Task: estimate the r2SCAN+rVV10 result for monoclinic Cu2SnTe3 (Cc).
Answer: atomic volume 28.2 Å³/atom

Q: What does r2SCAN give for trigonal Hf5Mn7 (P-3m1)?
A: The atomic volume is 16.8 Å³/atom.

Task: estimate the r2SCAN+rVV10 result for orthorhombic Se (C2221).
Answer: atomic volume 29.2 Å³/atom
When Se (P21/c) is measured, the volume is 28.47 Å³/atom (173 K, diffraction).

Q: What does r2SCAN give for monoclinic Mg2Ag3In (C2/c)?
A: The atomic volume is 18.7 Å³/atom.